{"compound": "Hg4S3Se", "space_group": "P3m1", "system": "neutral S vacancy (site 1 of 6), 48-atom cell", "method": "HISS", "computed largest gap near EF [eV]": 0.862, "computed energy gap between occupied and unoccupied states [eV]": 0.862}
{"compound": "wurtzite CdTe", "space_group": "P63mc", "system": "Fe substituting for Cd, 1 in 18", "method": "DFT-r2SCAN", "computed largest gap near EF [eV]": 0.556, "computed energy gap between occupied and unoccupied states [eV]": 0.000, "lab value": "CdTe (P63mc): band gap = 1.47 eV (film, UV-Vis absorption)"}
{"compound": "alpha-P3N5", "space_group": "C2/c", "system": "C substituting for N (site 2 of 3), 1 in 20", "method": "BLYP", "computed largest gap near EF [eV]": 2.624, "computed energy gap between occupied and unoccupied states [eV]": 0.723, "lab value": "P3N5 (amorphous): optical gap = 5.1 eV (film, approximate value)"}
{"compound": "Nb2S9", "space_group": "P-1", "method": "RS-DDH", "computed largest gap near EF [eV]": 2.150, "computed energy gap between occupied and unoccupied states [eV]": 2.150}
{"compound": "ordered Hg0.25Zn0.75S", "space_group": "P-43m", "system": "Br dopant on a S site, 1 out of 16", "method": "DFT-HSE06", "computed largest gap near EF [eV]": 2.219, "computed energy gap between occupied and unoccupied states [eV]": 0.000}
{"compound": "manganese dicyanamide (MnC4N6)", "space_group": "P42/mnm", "system": "B dopant on a C site, 12.5% B doping", "method": "DFT-HSE06", "remark": "not the ground state", "computed largest gap near EF [eV]": 3.095, "computed energy gap between occupied and unoccupied states [eV]": 3.095, "total spin magnetic moment of the cell [μB]": 9, "largest local magnetic moment (spin contribution) [μB]": 4.412}
{"compound": "ilmenite NiTiO3", "space_group": "R-3", "method": "r²SCAN0", "remark": "not the ground state", "computed largest gap near EF [eV]": 5.242, "computed energy gap between occupied and unoccupied states [eV]": 5.242, "largest local magnetic moment (spin contribution) [μB]": 1.773, "lab value": "ordered moment = 2.2 μB (trigonal, for Ni, 4.2 K)"}
{"compound": "ordered In0.6Ga0.4N", "space_group": "Imm2", "system": "neutral Ga vacancy, 30-site supercell", "method": "HISS", "computed largest gap near EF [eV]": 1.994, "computed energy gap between occupied and unoccupied states [eV]": 1.994, "total spin magnetic moment of the cell [μB]": 3, "largest local magnetic moment (spin contribution) [μB]": 0.777}
{"compound": "FrCuCl3", "space_group": "C2/c", "method": "CAM-B3LYP", "remark": "doubtful", "computed largest gap near EF [eV]": 5.733}
{"compound": "Al7P6As", "space_group": "R3m", "system": "neutral P vacancy (site 3 of 6), 56-atom cell", "method": "PBEsol0", "remark": "doubtful", "computed largest gap near EF [eV]": 0.753, "total spin magnetic moment of the cell [μB]": 0.500, "largest local magnetic moment (spin contribution) [μB]": 0.042}
{"compound": "LiNbTe2", "space_group": "P63/mmc", "method": "DD-r²SCANH", "computed largest gap near EF [eV]": 0.888, "computed energy gap between occupied and unoccupied states [eV]": 0.888}
{"compound": "InGa7Sb8", "space_group": "Fmm2", "system": "Al substituting for Ga (site 3 of 3), 7.14% Al", "method": "TPSSh", "remark": "doubtful: differences from other cells or methods may come from unequal k-meshes, smearings or other settings", "computed largest gap near EF [eV]": 0.549, "computed energy gap between occupied and unoccupied states [eV]": 0.549}